Simulation summary

| Compound | Space group | Theory | Result | observed |
|---|---|---|---|---|
| monoclinic C3 Mg2 | C2/m | r²SCAN | bandgap pressure coefficient α_P 18.8 meV/GPa; calculated slope of E_g versus the natural logarithm of volume -2.13 eV; calculated a_V (lowest direct gap) -3.33 eV; B 113 GPa | bulk modulus = 103 GPa (powder, X-ray diffraction in a diamond anvil cell) |
| CoCrSbO6 | P42nm | r²SCAN+U | bandgap pressure coefficient α_P 2.5 meV/GPa; calculated slope of E_g versus the natural logarithm of volume -0.54 eV; calculated a_V (lowest direct gap) -0.66 eV; slope of ln(magnetic moment) vs. ln(volume) 1.95; B 219 GPa | - |
| orthorhombic Ge1 O4 Sr2 | Pna21 | r²SCAN | bandgap pressure coefficient α_P 69.6 meV/GPa; calculated slope of E_g versus the natural logarithm of volume -5.89 eV; calculated a_V (lowest direct gap) -5.89 eV; B 84.5 GPa | - |
| Nb2Rh2GaSb | I-42d | r²SCAN | bandgap pressure coefficient α_P -2.2 meV/GPa; calculated slope of E_g versus the natural logarithm of volume 0.39 eV; calculated a_V (lowest direct gap) 0.39 eV; B 175 GPa | - |
| TaNbS4 | Pm | r²SCAN+rVV10 | bandgap pressure coefficient α_P -25.6 meV/GPa; calculated slope of E_g versus the natural logarithm of volume 0.94 eV; calculated a_V (lowest direct gap) 0.49 eV; slope of ln(magnetic moment) vs. ln(volume) 0.51; B 36.8 GPa | - |
| monoclinic Ag1 Ba1 Sc1 Te3 | P21/m | r²SCAN+rVV10 | bandgap pressure coefficient α_P -45.7 meV/GPa; calculated slope of E_g versus the natural logarithm of volume 1.68 eV; calculated a_V (lowest direct gap) 1.04 eV; B 36.7 GPa | - |
| MnSiO3 | I41/a | r²SCAN+U | bandgap pressure coefficient α_P 15.0 meV/GPa; calculated slope of E_g versus the natural logarithm of volume -2.51 eV; calculated a_V (lowest direct gap) -2.20 eV; slope of ln(magnetic moment) vs. ln(volume) 0.06; B 168 GPa | MnSiO3 (clinopyroxene P21/c): bulk modulus = 102 GPa |
| orthorhombic As2 O6 Pd1 | Pmna | r²SCAN | bandgap pressure coefficient α_P 58.8 meV/GPa; calculated slope of E_g versus the natural logarithm of volume -1.14 eV; calculated a_V (lowest direct gap) -1.53 eV; B 19.4 GPa | - |